Simulation summary

rVV10 gives HfTiN2 (P-6m2) (remark: doubtful) a mean Fermi velocity of 3.983 10⁵ m/s.
DFT-LDA predicts that CuO₂Pb (P4mm, #99) has a volume of 14 Å³ per atom.
GGA-PBEsol gives CuNiSn₂ (P3m1, #156) a calculated band gap of 0.0 eV.
Measurements on O3Y2 (Ia-3) find a volume of 14.89 Å³/atom (diffraction). LAK predicts that A-type O₃Y₂ (P3̄m1, #164) has a volume of 14 Å³ per atom.
Stillinger-Weber (force field) gives Cd2ZnS2Se (I-4m2) (+1% biaxial strain in the (001) plane) a lowest optical phonon at the zone centre (negative if imaginary) of 85.04 cm⁻¹.
r²SCAN gives ordered Sn₀.₄Si₀.₁Ge₀.₅ (Imm2, #44) (-1.5% biaxial strain in the (001) plane) a volume of 27 Å³ per atom.
MACE-MPA-0 (machine-learned potential) predicts that FeNi₉PdPt (P4mm, #99) has a volume of 12 Å³ per atom.
GGA-PBE gives GeMg₂O₆Si (R3, #146) a volume of 10 Å³ per atom.